Simulation summary

| formula | symmetry | case | functional | remark | calculated smallest direct gap [eV] | experiment |
|---|---|---|---|---|---|---|
| HfZrTi2Se8 | Pmm2 | - | GFN1-xTB (tight binding) | doubtful: it relaxed to a cell whose proportions differ from the given one's by over 8% | 0.106 | - |
| sodium peroxide | P-62m, hexagonal | ε_biax = -2.4% in the (11-20) plane, all other strains zero | PBE0@PBE | - | 5.194 | - |
| Li16Ta2N8O | R-3 | - | WC | - | 3.510 | - |
| ordered Ga0.5In0.5P0.5Sb0.5 | R3m, rhombohedral | - | hybrid DFT (HSE06) | - | 0.755 | - |
| Li8GeO6 | P63cm, hexagonal | under uniaxial strain of +1% in the [1-100] direction | DFT (PBE) | - | 3.678 | - |
| SnSi2 | I-4m2, tetragonal | (110) in-plane biaxial strain of +0.8% | mBJ | - | 0.848 | - |
| ordered In0.4Ga0.6P | R3m, rhombohedral | - | DFT (r2SCAN) | - | 1.205 | In0.4Ga0.6P (alloy, F-43m): optical gap = 1.85 eV (approximate, 3.5-4 nm film made by ion implantation on GaP(111), optical absorption) |
| wurtzite boron phosphide | P63mc, hexagonal | - | GW (G0W0@LDA) | - | 3.625 | BP (F-43m): smallest direct gap = 4.25 eV (film, photo- and electroreflectance) |
| hexagonal cadmium(II) sulfide | - | - | B3LYP | - | 2.345 | band gap = 2.4 eV (greenockite) |
| Zr4HfO10 | R-3m | +2% biaxial strain in the (0001) plane, other dimensions held | HSEsol | - | 5.175 | - |
| ordered Cd0.25Mg0.5Zn0.25Te | P-42m, tetragonal | +2% [100] uniaxial strain, lateral dimensions fixed | HSE06@PBE | - | 2.240 | - |
| phosphorus(V) fluoride | I4/m, tetragonal | - | HSE06@PBE | - | 8.569 | - |